Calculated properties

* ordered Al0.75In0.25SF (P3m1): rVV10 electron band mass 0.32 mₑ
* copper(I) telluride (Cmcm), -2% biaxial strain in the (010) plane: HSE06+D3(BJ) calculated band-gap energy 0.00 eV; vs expt.: unstrained Cu2Te (hexagonal): band gap = 1.1 eV (300 K, direct, uncertain)
* Ag2SbGaTe4 (C2): AM05 (remark: doubtful: it includes the strain energy of another functional's geometry) ΔE relative to the Fmm2 configuration 6.083 meV/atom
* niobium pentafluoride (P4/n): rev-vdW-DF2 volume 13.9 Å³ per atom; vs expt.: NbF5 (C2/m): volume = 14.72 Å³/atom (diffraction)
* Ir2CoAl4 (P4/mmm), on the lattice of Cu2CoAl4: MACE-MPA-0 (machine-learned potential) Hill-averaged shear modulus G_H 90.79 GPa, Young's modulus (Voigt–Reuss–Hill average) 240.9 GPa, elastic stiffness c11 386.7 GPa, elastic stiffness c12 124.7 GPa, elastic stiffness c13 171.2 GPa, elastic stiffness c33 382.9 GPa
* PrMo2Si2C (P4/mmm), -2.25% biaxial strain in the (001) plane: r²SCAN+rVV10 volume 15.6 Å³ per atom; vs expt.: unstrained PrMo2Si2C (P4/mmm): volume = 16.01 Å³/atom (295 K, diffraction)
* Zr5BSn3 (P63/mcm), -1% uniaxial strain along [1-100]: r2SCAN lattice parameter a 8.494 angstrom, c-axis lattice parameter 5.843 angstrom, crystallographic density D_x 7.441 g/cm³, mean nearest-neighbour distance 2.716 angstrom, minimum first-shell coordination distance d_min of Sn 2.941 angstrom, maximum first-shell bond length around tin 3.712 angstrom
* Ni2S (Cmcm): vdW-DF2 volume 16.2 Å³ per atom
* ordered Cd0.4Zn0.6Se (I-4m2), +2.4% biaxial strain in the (001) plane: HSE06 electron band mass 0.12 mₑ
* Ca2Ti2SnO8 (C2/m): mBEEF (remark: doubtful: it includes the strain energy of another functional's geometry) enthalpy of formation -3.07 eV atom⁻¹
* CoCu3Al3 (R3m): HSE06 mean density of states in a window of roughly ±0.2 eV centred on E_F 0.249 states/eV per atom, spin polarization P close to the Fermi level -20.93 %, largest local spin magnetic moment μ_spin 1.779 μ_B
* RuCo7 (Pmmm): PBEsol volume 10.8 Å³ per atom
* MnTe (P42/mnm), on the lattice of ZnTe: PBEsol net magnetization 1.94 Bohr magnetons per atom
* BeZnTe2 (I-42d): PBEsol+SOC calculated lowest direct band-gap energy E_dir 1.766 eV
* V2NbCo3 (P4/mmm): HSE06 (remark: doubtful: it relaxed to a cell whose proportions differ from the given one's by over 8%; without LO-TO splitting) maximum zone-center phonon frequency (no LO-TO splitting) 299 cm-1
* ordered Sr0.2Ca0.8Ag (P4/mmm), +1% biaxial strain in the (001) plane: HSE06 calculated band-gap energy 0.00 eV
* Hf3NiO (Cmcm): r2SCAN calculated band-gap energy 0.00 eV
* Co5Cu (P2/m), +3% biaxial strain in the (010) plane, other dimensions held: PBEsol calculated band-gap energy 0.00 eV
* CaAgBi2 (P4/nmm): LDA volume 25.5 Å³ per atom
* CdHg2Zn3Se6 (Pmm2): Hartree-Fock threshold energy for strong absorption (10 per micrometer) 7.787 eV, reflectance at 589 nm 10.63 %, index of refraction at 589 nm 1.967, optical extinction coefficient at a wavelength of 589 nm 0.000, index of refraction at 193 nm 2.251, optical extinction coefficient at a wavelength of 193 nm 0.000
* L12 AuCu3: WC bulk modulus B_0 166 GPa; vs expt.: bulk modulus = 152 GPa
* MgZrN2 (I41/amd): LDA elastic stiffness c13 116.5 GPa, elastic stiffness c33 306.6 GPa, elastic stiffness c44 154.6 GPa, Poisson's ratio (Voigt–Reuss–Hill average) 0.213, longitudinal acoustic velocity (polycrystalline average) 8.711 km s⁻¹, aggregate shear-wave velocity V_S 5.262 km s⁻¹
* Hf2CoIn (P4/mmm), no spin: HISS calculated band-gap energy 0.00 eV
* Mn2MoS2Se4 (P3m1): r²SCAN+rVV10 reflectance at 589 nm 37.47 %, index of refraction at 589 nm 3.464, optical extinction coefficient at a wavelength of 589 nm 1.494, index of refraction at 193 nm 1.508, optical extinction coefficient at a wavelength of 193 nm 1.753
* ordered Mg0.2Cd0.4Hg0.4S (R3m): PET-OMat-S+D3(BJ) (machine-learned potential) bulk modulus B_0 57 GPa
* SrPtSn2Ge (I4mm): PBEsol volume 23.7 Å³ per atom
* TaW3Cu2 (Cmmm): optPBE-vdW volume 15.4 Å³ per atom
* Pb2B2SiO7 (P-421m), on the lattice of Ca2B2SiO7: DD-r²SCANH calculated lowest direct band-gap energy E_dir 5.474 eV
* KTlGe2H6 (Pm): r²SCAN+rVV10 volume 16.3 Å³ per atom
* Ni3Pd3InSn (Pm), +1% biaxial strain in the (010) plane: r2SCAN mean density of states in a window of roughly ±0.2 eV centred on E_F 0.717 states/eV per atom, total energy per atom referenced to zero strain 2.236 meV/atom, mean in-plane stress σ_∥ (positive = tensile) 2.549 GPa
* BaAu (Pm-3m): r2SCAN crystallographic density D_x 8.790 g/cm³, mean nearest-neighbour distance 3.449 angstrom, lattice parameter a 3.982 angstrom, minimum distance from Au to any other atom 3.449 angstrom
* Mo4Nb (I4/m): PET-OMat-S (machine-learned potential) elastic stiffness c44 79.03 GPa, Poisson's ratio (Voigt–Reuss–Hill average) 0.319, longitudinal acoustic velocity (polycrystalline average) 6.097 km s⁻¹, aggregate shear-wave velocity V_S 3.145 km s⁻¹, Debye temperature from elastic constants 413.9 K; vs expt.: Nb0.2Mo0.8 (alloy, bcc, Im-3m): Debye temperature = 461 K (calorimetric)